Crystal	Symmetry	Case	Functional	V/N [Å^3/atom]	experiment
GaAlPAs	No. 160	-3% [0001] uniaxial strain	PET-MAD-S 1.6+D3(BJ) (machine-learned potential)	20.9	-
BaPtAs<sub>2</sub>	No. 63	-	SevenNet-l3i5 (machine-learned potential)	24.0	-
beta-lead fluoride	-	-	DFT-HSE06	17.6	volume 18.02 Å³/atom (diffraction)
B20 cobalt monosilicide	No. 198	-	DFT-r2SCAN	10.5	-
Mg<sub>4</sub>TiAg	No. 123	-	r²SCAN+rVV10	19.4	-
rocksalt zirconium monosulfide	No. 225	-	DFT (LDA)	16.8	ZrS (P4/nmm): volume 19.88 Å³/atom (diffraction)
BaSr<sub>2</sub>ZnSi<sub>2</sub>O<sub>8</sub>	No. 164	-	DFT-HSE06	13.2	-
AlGa<sub>2</sub>P<sub>2</sub>Sb	No. 8	under biaxial strain of +2% in the (100) plane	PET-OMAD-S (machine-learned potential)	23.3	-
bismoclite (bismuth oxychloride)	-	-	HSE06+D3	18.8	volume 18.49 Å³/atom (293 K, diffraction)
CuPO<sub>4</sub>	No. 82	-	WC	12.0	-
Rb<sub>2</sub>CdSnBr<sub>6</sub>	No. 146	-	vdW-DF3-opt1	33.9	-
CsK<sub>2</sub>Ag<sub>3</sub>Sb<sub>2</sub>	No. 166	-	r²SCAN-L	32.9	-
WTi<sub>2</sub>VC<sub>4</sub>	No. 25	-	SevenNet-l3i5 (machine-learned potential)	10.1	-
BiGaAlAs<sub>3</sub>	No. 20	-	DFT-HSE06	26.9	-
Al<sub>2</sub>GaP<sub>3</sub>	No. 156	-	DFT-r2SCAN	20.4	-
MgMo<sub>2</sub>O<sub>4</sub>	No. 227	under an applied pressure of 12 GPa	DFT-r2SCAN	10.5	-